Calculated properties

LDA run on SrLi2RbSe4 (space group No. 107) finished: density = 4.559 g/cm³, mean distance to the nearest neighbour = 2.744 Å, lattice constant a = 4.001 Å, lattice constant c = 22.89 Å, mean distance from the Sr site to its 12 nearest neighbours = 3.264 Å
GGA-PBEsol run on TiGe2O6 (space group C2), +1.5% uniaxial strain along [001] finished: energy relative to the unstrained cell = 0.385 meV/atom, uniaxial stress, positive in tension = 0.784 GPa
SevenNet-0+D3(BJ) (machine-learned potential) run on InScGa6N8 (space group No. 166) finished: formation energy = -0.40 eV per atom
SevenNet-l3i5 (machine-learned potential) run on ordered Hg0.5Mg0.5O (space group No. 160) finished: lowest optical phonon at the zone centre (negative if imaginary) = 57.81 cm⁻¹
GGA-PBE run on Mo2Nb2Ge3Si5 (space group No. 38) finished: volume = 15.0 Å³ per atom
GGA-PBE run on ordered TiS1.5Se0.5, nanosheet, constrained to the Mo2S3Se lattice (remark: doubtful) finished: density of states within about 0.2 eV of the Fermi level = 0.208 states/eV per atom
GGA-PBEsol run on ordered In1.5Ga0.5O3 (space group No. 146) finished: volume = 11.9 Å³ per atom
HSE06@PBE run on TaAgO3 (space group No. 167) finished: calculated band gap = 3.75 eV
HSE06@PBE run on ordered In0.5Al0.5N (space group No. 26) finished: calculated band gap = 2.49 eV [experimental value: In0.5Al0.5N (alloy, wurtzite, P63mc): optical gap = 2.56 eV (film, sputtered on sapphire, degenerate n-type 10^20-10^21 cm-3, Burstein-Moss shifted)]
Stillinger-Weber (force field) run on wurtzite ZnS finished: lowest optical phonon at the zone centre (negative if imaginary) = 85.19 cm⁻¹
GGA-PBEsol run on YGaTe2H2 (space group Pmm2) finished: density = 6.101 g/cm³, lattice constant a = 3.460 Å, lattice constant b = 4.184 Å, mean distance from the Te site to its 12 nearest neighbours = 3.136 Å
PBE+D3(BJ) run on V2SbAsS6 (space group Cm), on the lattice of V2PAsS6 finished: net magnetic moment = 0.40 μB per atom
GGA-PBEsol run on Al6GaScN8 (space group No. 12), (100) biaxial strain, ε = -0.75% finished: lattice constant a = 9.246 Å, lattice constant b = 4.146 Å, lattice constant c = 8.168 Å, density = 4.594 g/cm³, mean distance to the nearest neighbour = 2.008 Å, shortest distance from Ga to its first shell of neighbours = 1.977 Å
GGA-PBEsol run on AlIn2AsSb2 (space group No. 156), 4 GPa (remark: without LO-TO splitting) finished: highest zone-center phonon frequency = 368 cm⁻¹
GGA-PBEsol run on ordered Ga0.5Al0.5N (space group No. 160), uniaxially strained by +1.5% along [11-20] finished: lattice constant a = 3.137 Å, lattice constant c = 15.34 Å, density = 4.706 g/cm³, mean distance to the nearest neighbour = 1.906 Å, shortest distance from Ga to its first shell of neighbours = 1.937 Å, longest distance from Ga to its first shell of neighbours = 1.958 Å
GGA-PBE run on WZ InP, [11-20]–[1-100] shear strain: +6.75% finished: mean distance to the nearest neighbour = 2.561 Å, shortest distance from P to its first shell of neighbours = 2.561 Å, longest distance from P to its first shell of neighbours = 2.600 Å
PET-OMat-S (machine-learned potential) run on La3InSi (space group Pm-3m) finished: shear modulus (Hill average) = 23.97 GPa, Young's modulus (Hill average) = 57.96 GPa, elastic constant C11 = 95.03 GPa, elastic constant C12 = 2.31 GPa, elastic constant C44 = 14.90 GPa, Poisson's ratio (Hill average) = 0.209
GGA-PBE run on ordered Mg0.25Zn0.75O (space group No. 156), +4.5% [0001] uniaxial strain, lateral dimensions fixed finished: calculated band gap = 1.09 eV [experimental value: Mg0.25Zn0.75O (alloy, wurtzite, P63mc): band gap = 3.8 eV (film, 300 K, optical absorption)]
LDA run on VMoP2F2 (space group No. 187) (remark: doubtful) finished: volume = 13.2 Å³ per atom
GGA-PBE run on V4Co2C (space group Fd-3m) finished: net magnetic moment = 0.25 μB per atom
GGA-PBE run on cubic TiPbO3, initial space group: Pm-3m finished: volume = 12.5 Å³ per atom [experimental value: TiPbO3 (P4mm): volume = 12.62 Å³/atom (298 K, diffraction)]
SCAN run on TaTiPb2O6 (space group No. 123) finished: calculated band gap = 0.00 eV
GGA-PBE run on SnMgGe2N4 (space group Cm) finished: mean electron effective mass = 0.57 electron masses
GGA-PBEsol run on NiPtGeSi (space group No. 6), (100) biaxial strain, ε = +1% finished: longest distance from Pt to its first shell of neighbours = 2.903 Å, strain normal to the (100) plane = -0.934 %